Calculated properties

Q: What does LDA give for B6N5Sb (space group Amm2)?
A: The electronic density of states near the Fermi level (within about 0.4 eV) is 0.129 states/eV per atom.

Task: estimate the PBEsol result for ordered Ba0.5Ca0.5SnO3 (space group Imm2, No. 44).
Answer: me* 0.33 m0

Q: What does LDA give for aluminum nitride (space group Fm-3m, No. 225)?
A: The computed energy band gap is 4.38 eV.
Experimentally, AlN (wurtzite, P63mc) has a band gap of 5.9 eV (300 K).

Task: estimate the PBE result for Sn4S3SeTe4 (space group P3m1) (remark: doubtful: the average over energy may be far from the value at the Fermi level itself, and can even change the other way).
Answer: electronic density of states near the Fermi level (within about 0.4 eV) 0.385 states/eV per atom

Task: estimate the HSE06@PBE result for ordered SnS0.5Te0.25Se0.25 (space group Pm, No. 6).
Answer: computed energy band gap 0.80 eV

Task: estimate the PET-OMAD-S (machine-learned potential) result for TaMoN2 (space group P-3m1, No. 164) (+0.8% biaxial strain in the (10-10) plane).
Answer: volume 10.3 Å^3/atom

Task: estimate the rev-vdW-DF2 result for WTaSe4 (space group P-6m2).
Answer: enthalpy of formation -0.67 eV/atom

Q: What does r2SCAN give for CaGa2 (space group Fd-3m, No. 227)?
A: The volume is 20.4 Å^3/atom.

Task: estimate the PET-OMat-S (machine-learned potential) result for RuNiCu2 (space group P4/mmm, No. 123).
Answer: bulk elastic modulus 166 GPa

Q: What does PBE give for AlSb (space group F-43m) (+2% biaxial strain in the (111) plane)?
A: The volume is 31.1 Å^3/atom.
In experiments on unstrained AlSb (F-43m), the volume is 28.86 Å³/atom (diffraction).

Task: estimate the PBEsol result for a 2D sheet of In2GaSe4 (+3% biaxial strain in its plane).
Answer: average nearest-neighbor distance 2.585 Å, vertical distance between the top and bottom atoms 9.886 Å, min. Ga–1NN distance 2.443 Å and first-shell Ga bond distance (max.) 2.557 Å

Task: estimate the PBE result for Sr4AgCuO8 (space group C2/m).
Answer: min. O–1NN distance 1.932 Å and first-shell O bond distance (max.) 2.070 Å

Q: What does SCAN give for RuCoSi4 (space group P4/mmm, No. 123) (at 16 GPa)?
A: The electronic density of states near the Fermi level (within about 0.2 eV) is 0.334 states/eV per atom.

Q: What does PBE give for Hf2NbCr2C5 (space group R3m, No. 160) (no spin)?
A: The electronic density of states near the Fermi level (within about 0.4 eV) is 0.542 states/eV per atom.

Task: estimate the r2SCAN result for CsKCdSe2 (space group P-4m2, No. 115).
Answer: harmonic average of the effective mass of holes over crystal directions 1.282 m0, G_VRH 8.26 GPa, VRH-averaged elastic modulus E 22.41 GPa, C11 36.10 GPa and C12 20.02 GPa

Q: What does PBEsol give for PtH4 (space group I41md, No. 109) (+2% biaxial strain in the (001) plane) (remark: without LO-TO splitting)?
A: The highest-frequency Γ mode without LO–TO splitting is 2284 cm-1.